{"formula": "BiLiMg", "sg": "F-43m, no. 216", "xc": "PBE", "average volume per atom [Å3/atom]": 24.1}
{"formula": "Pd4GeSi3", "sg": "Pm, no. 6", "xc": "PBE", "average volume per atom [Å3/atom]": 15.4}
{"formula": "TiNbAlC", "sg": "P-6m2", "xc": "r2SCAN", "average volume per atom [Å3/atom]": 14.2}
{"formula": "CoIr2Ru", "sg": "C2/m, no. 12", "case": "-0.8% biaxial strain in the (001) plane", "xc": "PBE", "average volume per atom [Å3/atom]": 13.4}
{"formula": "ZrSi", "sg": "Cmcm, no. 63", "xc": "PBE", "average volume per atom [Å3/atom]": 20.7, "lab value": "volume = 17.49 Å³/atom (diffraction)"}
{"formula": "Cd3SeTe2", "sg": "P3m1, no. 156", "case": "-2.4% uniaxial strain along [0001]", "xc": "LDA", "average volume per atom [Å3/atom]": 30.8}
{"formula": "NbMg14Ca", "sg": "P-6m2, no. 187", "case": "+0.8% biaxial strain in the (0001) plane", "xc": "PBEsol", "average volume per atom [Å3/atom]": 23.0}
{"formula": "TiZrO4", "sg": "P2/c, no. 13", "case": "-1.2% biaxial strain in the (001) plane", "xc": "PBEsol", "average volume per atom [Å3/atom]": 12.7}
{"formula": "Rh", "sg": "Fm-3m, no. 225", "xc": "LDA", "average volume per atom [Å3/atom]": 13.3, "lab value": "volume = 13.75 Å³/atom (diffraction)"}
{"formula": "B20 NiSi", "case": "+1% uniaxial strain along [001]", "xc": "PBEsol", "average volume per atom [Å3/atom]": 11.2, "lab value": "unstrained NiSi (Pnma): volume = 12.09 Å³/atom (diffraction)"}
{"formula": "tetragonal perovskite TiBaO3", "case": "-1.2% biaxial strain in the (110) plane", "xc": "PET-OMAD-S (machine-learned potential)", "average volume per atom [Å3/atom]": 12.5, "lab value": "unstrained TiBaO3 (P4mm): volume = 12.86 Å³/atom (diffraction)"}
{"formula": "CrYO3", "sg": "Pnma, no. 62", "case": "+1% biaxial strain in the (100) plane", "xc": "MACE-MPA-0+D3(BJ) (machine-learned potential)", "remark": "not the ground state", "average volume per atom [Å3/atom]": 11.4}
{"formula": "cubic GeS", "sg": "Fm-3m, no. 225", "xc": "LDA", "average volume per atom [Å3/atom]": 18.5, "lab value": "GeS (Pnma): volume = 20.48 Å³/atom (diffraction)"}
{"formula": "ZrHfO4", "sg": "Pmn2_1, no. 31", "xc": "r2SCAN", "average volume per atom [Å3/atom]": 12.6}
{"formula": "Mn3Cd2O8", "sg": "C2/m, no. 12", "xc": "PBE+U", "average volume per atom [Å3/atom]": 11.9, "lab value": "volume = 11.22 Å³/atom (diffraction)"}
{"formula": "beta-cristobalite SiO2", "sg": "Fd-3m, no. 227", "case": "+1.2% uniaxial strain along [111]", "xc": "PBEsol", "average volume per atom [Å3/atom]": 17.2, "lab value": "unstrained SiO2 (Fd-3m): volume = 15.04 Å³/atom (diffraction)"}